Crystal  Space group  System  Method  Remark  Result  observed
SbBr₃  P1̄, no. 2  -  HSE06+D3(BJ)  -  average volume per atom 34.3 Å^3/atom  SbBr3 (P212121): volume = 34.39 Å³/atom (diffraction)
Ti2In  Cmcm  -  r²SCAN  -  wavenumber of the lowest-lying optical phonon at the Brillouin zone centre (negative if imaginary) 29.24 1/cm  -
BaMnAs (barium manganese arsenide)  P4/nmm, no. 129  -  HSE06+D3(BJ)  doubtful: it relaxed to a cell whose proportions differ from the given one's by over 8%; without LO-TO splitting  top zone-centre optical mode 221 1/cm  -
LuHfN  P-6m2  on the lattice of ScHfN  HSE  -  density of states within about 0.2 eV of the Fermi energy 0.243 states/eV per atom  -
Cd₂AsI  I4̄2d, no. 122  -  optB88-vdW  -  average volume per atom 35.2 Å^3/atom  -
Al₄NPAs₂  P4̄2m, no. 111  -  GFN1-xTB (tight binding)  without LO-TO splitting  top zone-centre optical mode 403 1/cm  -
Cu2InAlS4  I-42m  -  r²SCAN  without LO-TO splitting  top zone-centre optical mode 452 1/cm  -
BaGaPO  P3m1, no. 156  -  evGW@r²SCAN  -  theoretical direct band gap 3.048 eV  -